DFT results

AM05 run on BaSrPtO3 (space group C2/m), (100) surface, 12.9 Å film finished: theoretical VBM–CBM gap = 0.29 eV
HSE06 run on BaH2Ni3V2O10 (space group R-3m), Fe substituting for Ni, 1 in 6 (remark: not the ground state) finished: theoretical max. energy gap near E_F = 2.314 eV, theoretical HOMO-LUMO energy gap ΔE_HL = 2.314 eV, total magnetic moment per cell = 14 Bohr magnetons, maximum site-projected spin moment = 3.495 Bohr magnetons
PBEsol+D3(BJ) run on KNa2P (space group Pmmn) (remark: doubtful: it includes the strain energy of another functional's geometry) finished: formation enthalpy = -0.35 eV/atom
r2SCAN run on AlGa2As3 (space group R3), neutral As vacancy (site 3 of 4), 48-atom host supercell (remark: doubtful) finished: total magnetic moment per cell = 0.250 Bohr magnetons, maximum site-projected spin moment = 0.023 Bohr magnetons
PBEsol run on (11-20)-oriented NaO surface (space group P63/mmc), 7.4 Å thick film finished: specific surface energy = 0.69 J/m^2
PET-OMat-S (machine-learned potential) run on PtNi3Si4 (space group P21/m) finished: formation enthalpy = -0.51 eV/atom
r²SCAN+SOC run on Zn3MgSeTe3 (space group Pmm2), neutral Te vacancy (next to 4 Zn), 32-atom host supercell, chemical potentials taken from the elemental phases (remark: doubtful: it includes the strain energy of another functional's geometry) finished: E_f = 3.46 eV
LDA run on Sb2Se2Te (space group R3m) finished: theoretical max. energy gap near E_F = 0.370 eV, theoretical HOMO-LUMO energy gap ΔE_HL = 0.370 eV
LDA run on Ga2MgSe2Te2 (space group C2) finished: hole effective mass (harmonic mean over directions) = 0.250 m0
PBEsol run on Hf2Ti3Rh (space group R-3m), neutral Ti-on-Hf antisite, 24-atom cell, from the pure elements finished: E_f = 0.40 eV
r2SCAN run on Al4Cu3AgLa2 (space group P-4m2) finished: average DOS within approximately ±0.4 eV of the Fermi level = 0.586 states/eV per atom
HSE06 run on SrCaY4S8 (space group R3m), neutral S interstitial, 28-atom cell, from the pure elements finished: E_f = 0.55 eV
GLLB-SC run on CdI2 (space group P-3m1) finished: theoretical E_g^dir = 3.807 eV; vs experiment: CdI2 (P63mc): smallest direct gap 3.8 eV (at an unstated temperature, by optical reflectivity, on a single crystal)
PBEsol run on Fe4ZnMnO8 (space group F-43m), Fe-site Ni, substitution level 1/8 (remark: doubtful) finished: average DOS within approximately ±0.4 eV of the Fermi level = 0.661 states/eV per atom, near-E_F spin polarization = -83.09 %, total magnetic moment per cell = 16 Bohr magnetons, maximum site-projected spin moment = 3.588 Bohr magnetons
HSE06 run on LN-type SnZnO3, Sn-site Ge, substitution level 1/8 finished: theoretical max. energy gap near E_F = 3.085 eV, theoretical HOMO-LUMO energy gap ΔE_HL = 3.085 eV; vs experiment: undoped SnZnO3 (R3c): band gap 3.4 eV
optB88-vdW run on (110)-oriented Ir2TaZr surface (space group P4/mmm), 4.2 Å thick film finished: average DOS within approximately ±0.2 eV of the Fermi level = 1.100 states/eV per atom
PBEsol run on AlHf2C MAX phase finished: mean atomic volume = 16.3 A^3/atom
PBEsol run on purple plague (Al2Au) (space group Fm-3m), Au-site Sn, dopant: Sn, 7.69% finished: average DOS within approximately ±0.4 eV of the Fermi level = 0.257 states/eV per atom
HSE06 run on Ti2Pd2Ag (space group P4/mbm), (100) surface, 7.4 Å film finished: work function φ = 4.11 eV
r2SCAN run on SrPd4Bi2 (space group I4/mcm), neutral Bi-on-Pd antisite, 28-atom cell finished: mean outward relaxation of the nearest neighbours around the defect = 0.102 angstrom, maximum change in position of a host atom = 0.361 angstrom
PBEsol run on RbHg2InTe4 (space group I222) finished: theoretical max. energy gap near E_F = 1.192 eV, theoretical HOMO-LUMO energy gap ΔE_HL = 1.192 eV
r2SCAN run on (100)-oriented VNa3Br6 surface (space group C2), 10.1 Å thick film (remark: doubtful: the cells may differ in a second way, such as a distortion that only some of them made, so their differences needn't come from the stated change) finished: specific surface energy = 0.17 J/m^2
vdW-DF3-opt2 run on Hg5SeTe4 (space group Cm) (remark: doubtful: it includes the strain energy of another functional's geometry) finished: formation enthalpy = -0.07 eV/atom
HSE06 run on cubic perovskite SrFeO3 (space group Pm-3m) finished: maximum site-projected spin moment = 3.667 Bohr magnetons; vs experiment: ordered moment 2.96 μB (cubic perovskite, single crystal, for Fe, 2 K, single-crystal neutron diffraction)
AM05 run on GaPt5Mg (space group P4/mmm), Ga-site Al, substitution level 1/4 (remark: doubtful: it includes the strain energy of another functional's geometry) finished: substitutional energy = -0.60 eV
PBEsol run on Ba8ZnGa2 (space group C2/m) finished: mean atomic volume = 39.9 A^3/atom
HSE06 run on ordered Sr0.75Ca0.25Rh2 (space group Cm), neutral Rh vacancy (site 2 of 4), 36-atom host supercell, chemical potentials taken from the elemental phases (remark: doubtful: it includes the strain energy of another functional's geometry) finished: E_f = 1.12 eV
BEEF-vdW run on YbZnSn, (11-20) film, about 9 Å thick, with Pb for the outermost Sn finished: work function φ = 3.92 eV
r2SCAN run on Al5GaP3Sb3 (space group Pmm2) finished: bulk modulus B = 70 GPa
mBJ run on SnCdAg2Te2SSe (space group P1) finished: electron effective mass = 0.14 m0
r²SCAN+SOC run on Mo3Nb2Ta (space group Cmm2) finished: average DOS within approximately ±0.4 eV of the Fermi level = 0.710 states/eV per atom
r²SCAN+SOC run on Sn4Sb2TeSe (space group Fmm2), neutral Sb vacancy, 32-atom cell finished: average DOS within approximately ±0.4 eV of the Fermi level = 0.364 states/eV per atom